Computed values

monoclinic Ca9Si4O16(O2) [P2_1/c, No. 14], (101) face by r²SCAN -> specific surface energy 1.10 J m-2
leiteite ZnAs2O4 by r2SCAN+rVV10 -> atomic volume 14.1 Å³ per atom [experiment: volume = 14.33 Å³/atom (diffraction)]
Zn3Ti2GeN6 [Cm], (010) surface by r²SCAN -> IP 4.36 eV
PdRuSbTe3 [P21] by r2SCAN+rVV10 -> atomic volume 23.8 Å³ per atom
tetragonal Mg2SeS [P4/mmm, No. 123] by the study of doping limits (r2SCAN+rVV10, against HSE06's band edges) -> p-type pinning energy relative to the VBM 0.26 eV, n-type Fermi-level limit below EC -0.15 eV, higher of the two doping limits, each measured into the gap from its band edge 0.26 eV
tetragonal Ag10AuTc(PO4)4 [I-4, No. 82] by r²SCAN -> formation enthalpy -1.19 eV atom⁻¹
cubic LaAgAlTaO6 [F-43m, No. 216] by r²SCAN -> theoretical bandgap energy 3.09 eV
monoclinic Ti6GaC5Sb [P2_1/m, No. 11] by r²SCAN -> modulus of rigidity 136 GPa, elastic modulus 329 GPa
rhombohedral PbAl2O(BO3)2 [R-3c, No. 167] by r²SCAN -> D_calc 3.86 g/cc, E_coh 6.19 eV atom⁻¹
zinc-blende ScP, (110) face by band alignment in G0W0 (on r2SCAN's bands) -> G₀W₀ ionisation potential (IP) 6.17 eV, EA (G0W0, most stable surface) 3.57 eV
tetragonal Be4HgPo4Te [I-4, No. 82] by r²SCAN -> D_calc 7.41 g/cc, decomposition energy (negative if stable) 29 meV/atom, E_coh 2.82 eV atom⁻¹
monoclinic Zn2Al2S5 [P2_1, No. 4], P_S by the study of a defect (r2SCAN, against HSE06's band edges) -> defect formation energy for a midgap Fermi level, minimized over the allowed atomic chemical potentials 1.11 eV
rhombohedral Ti3Au4C2 [R-3m, No. 166] by r²SCAN -> D_calc 12.21 g/cc, E_coh 5.37 eV atom⁻¹, total density of states (TDOS) at EF 0.323 per eV per atom
tetragonal CdInGaGeN4 [I-4, No. 82] by r²SCAN -> formation enthalpy -0.20 eV atom⁻¹
PbHg3S4 [I-42m] by r²SCAN -> theoretical bandgap energy 1.17 eV
cubic Dy2O3 by r²SCAN (remark: 4f moments left out) -> net magnetic moment μ 0.00 Bohr magnetons per atom